- Nb10Ge7 [P-31m]: r²SCAN unit cell dimension a 7.805 Å, unit cell dimension c 5.393 Å, volumetric mass density 8.390 g/cm^3, average nearest-neighbor distance 2.624 Å
- ordered Ta0.8Nb0.2W [No. 123]: r²SCAN unit cell dimension a 3.226 Å, unit cell dimension c 16.13 Å, volumetric mass density 17.18 g/cm^3, average nearest-neighbor distance 2.793 Å
- barium ruthenium iron oxide Ba2RuFeO6 [No. 225], -0.75% axial strain in the [111] direction: r²SCAN unit cell dimension a 8.025 Å, volumetric mass density 6.782 g/cm^3, average nearest-neighbor distance 2.154 Å, smallest first-neighbour distance of barium 2.827 Å, distance from Ba to its farthest first-shell neighbor 2.846 Å, strain averaged over the two transverse directions 0.181 %
- La3Cu3Bi4 [I-43d]: GGA-PBEsol unit cell dimension a 9.943 Å, volumetric mass density 9.752 g/cm^3, average nearest-neighbor distance 2.854 Å; vs lab value: a = 9.97 Å
- Sr2CaMgCu4Sb4 [No. 12], under biaxial strain of -1% in the (001) plane: r²SCAN unit cell dimension a 18.05 Å, lattice constant b 4.405 Å, unit cell dimension c 7.758 Å, volumetric mass density 5.805 g/cm^3, average nearest-neighbor distance 2.773 Å, smallest first-neighbour distance of magnesium 2.963 Å
- Rh4CuAl3 [Pmmm], at 1.5 GPa: GGA-PBEsol unit cell dimension a 2.958 Å, lattice constant b 4.170 Å, unit cell dimension c 8.349 Å, volumetric mass density 8.967 g/cm^3, average nearest-neighbor distance 2.532 Å
- TlRbLi2TeSe [Pm], -1.5% biaxial strain in the (001) plane: GGA-PBEsol unit cell dimension a 7.548 Å, lattice constant b 4.550 Å, unit cell dimension c 18.68 Å, volumetric mass density 5.283 g/cm^3, average nearest-neighbor distance 2.860 Å, smallest first-neighbour distance of tellurium 2.743 Å
- GaAl5P4As2 [No. 8], under biaxial strain of +1% in the (001) plane: r²SCAN unit cell dimension a 14.66 Å, lattice constant b 3.947 Å, unit cell dimension c 9.261 Å, volumetric mass density 3.082 g/cm^3, average nearest-neighbor distance 2.390 Å, smallest first-neighbour distance of phosphorus 2.368 Å
- C14H14N4O6 [P-1], +1.2% uniaxial strain along [010]: HSE06+D3 unit cell dimension a 3.727 Å, lattice constant b 7.518 Å, unit cell dimension c 12.28 Å, volumetric mass density 1.627 g/cm^3, average nearest-neighbor distance 1.134 Å, smallest first-neighbour distance of oxygen 1.240 Å; vs lab value: C14H14N4O6 (P-1): a = 3.671, b = 7.603, c = 12.478 Å (single crystal, 100 K, single-crystal X-ray diffraction, on the paper's own axes)
- TaNb2SiGe [Pmc21]: r²SCAN unit cell dimension a 3.524 Å, lattice constant b 13.55 Å, unit cell dimension c 6.775 Å, volumetric mass density 9.597 g/cm^3, average nearest-neighbor distance 2.564 Å
- neodymium iron cobalt oxide Nd2FeCoO6 [No. 123]: GGA-PBEsol unit cell dimension a 3.767 Å, unit cell dimension c 7.444 Å, volumetric mass density 7.851 g/cm^3, average nearest-neighbor distance 2.017 Å, smallest first-neighbour distance of iron 1.871 Å, distance from Fe to its farthest first-shell neighbor 1.883 Å
- BiSb3S3 [R-3m], +1% biaxial strain in the (0001) plane: r2SCAN+D3(BJ) unit cell dimension a 4.103 Å, unit cell dimension c 78.04 Å, volumetric mass density 5.872 g/cm^3, average nearest-neighbor distance 2.788 Å, smallest first-neighbour distance of sulfur 2.720 Å, distance from S to its farthest first-shell neighbor 2.998 Å